Calculated properties

With r2SCAN, we obtain for Zr-site W (site 2 of 2) in Zr₃Ta₂C₅ (space group C2/m) (site fraction 1/9) a density of states within about 0.4 eV of the Fermi level of 0.245 states/eV per atom.
With r2SCAN, we obtain for S-site Cl (next to 3 Ta) in TaWS₄ (space group P-6m2) (6.25% Cl doping) a density of states within about 0.4 eV of the Fermi level of 0.238 states/eV per atom.
Calculations on vanadium-site Ta in HfVMo₂ (space group P2/m) (25% Ta doping) with RPBE yield a density of states within about 0.4 eV of the Fermi level of 1.001 states/eV per atom.
Calculations on a neutral P-on-Fe antisite (next to 12 Fe and 2 P) in Fe3P (space group I-4) (32-atom cell) with PBEsol yield a density of states within about 0.4 eV of the Fermi level of 0.950 states/eV per atom, a spin polarisation near the Fermi level of -21.86 %, a net spin moment of the cell of 37.61 μB and a largest spin moment on one atom of 2.105 μB.
Experimentally, SrRuO3 (Pnma) has an ordered moment of 1.4 μB (for Ru, neutron powder diffraction). Calculations on SrRuO3 (space group Imma) with SCAN yield a density of states within about 0.4 eV of the Fermi level of 0.835 states/eV per atom and a largest spin moment on one atom of 0.002 μB.
With rVV10, we obtain for Sn-site Bi in SnPtSe₄ (space group P-3m1) (site fraction 1/4) a density of states within about 0.4 eV of the Fermi level of 0.269 states/eV per atom.
With r2SCAN+rVV10, we obtain for Zr-site Hf in ZrCl₃ (space group P6₃/mcm) (biaxial ε_∥ = +1.6% on (0001), 25% Hf) (remark: doubtful) a density of states within about 0.4 eV of the Fermi level of 0.563 states/eV per atom.
Calculations on a neutral vacancy on the Al sublattice in Zr₅Al₂C₃ (space group R-3m) (30-atom simulation cell) with PBE yield a density of states within about 0.4 eV of the Fermi level of 0.417 states/eV per atom.